Simulation summary

PBEsol gives LuF3 (P-3m1) (at 12 GPa) a static dielectric constant of 8.8. Experiment gives LuF3 (Pnma) at ambient pressure a static permittivity of 9.629 (along b, 295 K, polarized infrared reflectance).

rev-vdW-DF2 predicts that MoTiSnTe6 (Cm, monoclinic) (-0.5% biaxial strain in the (001) plane) has a lattice constant a of 14.63 Å, a lattice constant b of 3.713 Å, a lattice constant c of 9.234 Å, a density of 6.981 g/cm³, a mean distance to the nearest neighbour of 2.779 Å and a shortest distance from Sn to its first shell of neighbours of 2.947 Å.

r²SCAN+rVV10 predicts that PbCd2SeTe2 (Cm) has a calculated smallest direct gap of 1.250 eV.

AM05 predicts that MgCoO2 (Pmn21) (-1% biaxial strain in the (010) plane) has a calculated band gap of 0.00 eV.

SevenNet-0 (machine-learned potential) gives AlGa4NAs4 (R3m, rhombohedral) a lowest optical phonon at the zone centre (negative if imaginary) of 36.45 cm⁻¹.

PBEsol predicts that Mo6NdTe8 (R-3, rhombohedral) has a density of 8.030 g/cm³, a mean distance to the nearest neighbour of 2.724 Å, a lattice constant a of 9.913 Å, a lattice constant c of 12.69 Å and a mean distance from the Te site to its first shell of neighbours of 2.781 Å.

PBE+D3(BJ) predicts that AlBNP (P-6m2) (+2% biaxial strain in the (0001) plane, other dimensions held) has a mean distance to the nearest neighbour of 1.859 Å, a shortest distance from N to its first shell of neighbours of 1.859 Å and a longest distance from N to its first shell of neighbours of 1.859 Å.

HSE06@PBE gives ordered In0.75Ga0.25P (P-43m, cubic) a calculated band gap of 1.33 eV. Experimentally, In0.75Ga0.25P (P63mc) has a band gap of 1.6 eV (nanostructure, 10 K, photoluminescence assigned to band-to-band emission).

PBE gives TiSn3S8 (R-3m) a lattice constant a of 7.462 Å, a lattice constant c of 17.55 Å, a density of 3.888 g/cm³ and a mean distance to the nearest neighbour of 2.526 Å.

LDA predicts that PtZrS4 (P2/m, monoclinic) (+3% uniaxial strain along [001]) has a calculated band gap of 0.45 eV.

PBE gives Al2FeBi3O9 (P4/mmm, tetragonal) a calculated band gap of 0.00 eV.

r2SCAN predicts that fluorite-type CoSi2 (Fm-3m) (at 5 GPa) has a density of states within about 0.2 eV of the Fermi level of 0.313 states/eV per atom, a mean Fermi velocity of 8.007 10⁵ m/s and a melting point of 1988 K. In the lab, CoSi2 (CaF2 type, Fm-3m) at ambient pressure shows a melting point of 1326 °C.

r2SCAN gives ordered W0.5Mo0.5 (Ama2, orthorhombic) (remark: doubtful) a density of states within about 0.2 eV of the Fermi level of 0.379 states/eV per atom.

PBE gives CdHgO2 (P4/mmm) (+0.8% biaxial strain in the (001) plane) a strain normal to the (001) plane of -1.086 %.

PBEsol gives Cd2STe (R-3m) a density of 6.837 g/cm³, a mean distance to the nearest neighbour of 2.808 Å, a lattice constant a of 4.007 Å, a lattice constant c of 20.15 Å and a mean distance from the Cd site to its 6 nearest neighbours of 2.862 Å.

optB88-vdW predicts that Ag3Sn (Pm-3m) (remark: without LO-TO splitting) has a highest zone-center phonon frequency of 147 cm⁻¹.